DFT results

Formula & Symmetry & Functional & Volume [Å³/atom] & experiment \\
\hline
hcp Ir & - & r²SCAN & 14.4 & Ir (Fm-3m): volume 14.15 Å³/atom (diffraction) \\
In3Al2GaSb6 & P31m & r²SCAN & 32.1 & - \\
CaCO$_{3}$ & R32, no. 155 & r²SCAN & 12.5 & CaCO3 (R-3c): volume 12.25 Å³/atom (diffraction) \\
Nb$_{2}$Tl & I4/mmm, no. 139 & SevenNet-0 (machine-learned potential) & 20.3 & - \\